First-principles data

La3HfSb5 in P6_3/mcm, hexagonal; r2SCAN+rVV10; volume: 28.3 Å³ per atom
YRu2B2C in I4/mmm, tetragonal; PBE; density: 7.21 g/cm³; energy above competing phases: 139 meV/atom; cohesive energy: 6.66 eV/atom; states at Fermi level: 0.79 per eV per atom
Zn2Ga7P9 in Imm2, orthorhombic; PBEsol; mean linear thermal expansion at 300 K in the full quasi-harmonic approximation by PBEsol: 6.1 10⁻⁶/K; share of the other modes' expansion at 300 K that stiffening modes cancel, by PBEsol: 14 %
LaOI in P4/nmm; r2SCAN+D4; magnetic moment: 0.00 μB per atom
Bi3O2S2Cl in P4/nmm, tetragonal, gap: HSE06, wavelength: 589, thickness: 500; HSE06 (with PBE's spin-orbit coupling added); calculated excess of the least direct gap over the band gap with spin-orbit coupling: 0.00 eV
Ag2PbBr4 in Cmmm, orthorhombic; r²SCAN; calculated least direct gap: 1.64 eV
Ba2HoSbO6 in Fm-3m, cubic; r²SCAN; bulk modulus: 148 GPa
Pb2SbCl in R-3m, rhombohedral; r2SCAN+rVV10; magnetic moment: 0.00 μB per atom
Nb2CS MAX phase; PBEsol; coherence length without defects: 96 nm; product of λ and the phonons' mean square energy: 672 meV²; spread of the superconducting gap over the Fermi surface: 32 %; London penetration depth without defects: 49 nm; logarithmic mean energy of the phonons that couple: 23.3 meV
KI3Cl2 in P21/m; HSE06; calculated least direct gap: 2.83 eV
Ra2SmBiO6 in Fm-3m; r²SCAN; shear modulus: 70 GPa; Young's modulus: 177 GPa
rock-salt PbTe; r²SCAN; electronic permittivity: 23.49; vs measured: electronic permittivity 33 (cubic)
AgNbO3 in Pm-3m; HSE06; volume: 12.3 Å³ per atom; vs measured: AgNbO3 (Pbcm): volume 12.15 Å³/atom (292 K, diffraction)
AgSb2Se3Cl in P2_1/m, monoclinic; r2SCAN+rVV10; volume: 26.0 Å³ per atom
ThCr2Si2-type SrCo2Si2 in I4/mmm; phonons alone in r2SCAN, at 300 K; mean free path of electrons at 300 K in r2SCAN: 13.6 nm
BaCuGeF in P4/nmm, tetragonal; PBEsol; formation energy: -1.62 eV per atom
LuNi in Pnma, orthorhombic; r2SCAN, from the optical spectrum; plasma energy of the free electrons: 4.07 eV
Li6Mg5In4Cl20 in I4/mmm, tetragonal; a fit to the RPA's screening (on r2SCAN's bands); inverse range of the screening: 1.24 Å⁻¹
K4CaBi2 in R-3m, rhombohedral; r2SCAN+rVV10; lowest optical vibration: 39 cm⁻¹; highest vibration at Γ, with the longitudinal shift: 163 cm⁻¹; frequency of Ca in step with its own copies: 102 cm⁻¹
Zr2SeS2 in C2/m, wavelength: 633, thickness: 200; PBEsol, for the best-conducting or the mean polarisation (remark: above a zero of ε1 at 1.96 eV that is too damped to count); energy of the lowest plasmon for the best-conducting or the mean polarisation: 19.48 eV
K2GeCl6 in I4/m; r2SCAN+rVV10; density: 2.69 g/cm³; energy above competing phases: -14 meV/atom; cohesive energy: 3.20 eV/atom
Cs2As2P in Fmmm, orthorhombic; r2SCAN+rVV10; volume: 37.7 Å³ per atom
LuBeAlC2 in P2/m, monoclinic; r2SCAN+rVV10; formation energy: -0.49 eV per atom
SbAsSe3 in R3m, rhombohedral; r²SCAN; volume: 26.1 Å³ per atom
NaH in P6_3/mmc, hexagonal; rev-vdW-DF2; volume: 16.5 Å³ per atom; vs measured: NaH (Fm-3m): volume 14.53 Å³/atom (diffraction)
HgIn in P4/mmm, tetragonal; r²SCAN; formation energy: 0.02 eV per atom
Sc2TiPt3 in P-3m1, trigonal; PBEsol; density: 11.94 g/cm³; states at Fermi level: 0.88 per eV per atom
Rb2Sn2O3 in R-3m, rhombohedral; HSE06 (remark: without LO-TO splitting); highest zone-center phonon: 696 cm⁻¹
LaAgSe2 in P2_1/c, monoclinic, gap: HSE06, wavelength: 589, thickness: 500; r2SCAN with independent particles and HSE06's gap, at long wavelengths; long-wave refractive index by independent particles: 2.84; long-wave birefringence by independent particles: 0.095
GaPSeS3 in P2_1/c, monoclinic; DD-RSH-CAM with spin-orbit coupling; calculated band gap: 3.56 eV
YBiTe8 in P4mm, tetragonal; rev-vdW-DF2; density: 6.95 g/cm³; energy above competing phases: 69 meV/atom; states at Fermi level: 0.43 per eV per atom
Cs2Zr3O7 in P-1; a fit to the RPA's screening (on r2SCAN's bands); inverse range of the screening: 1.32 Å⁻¹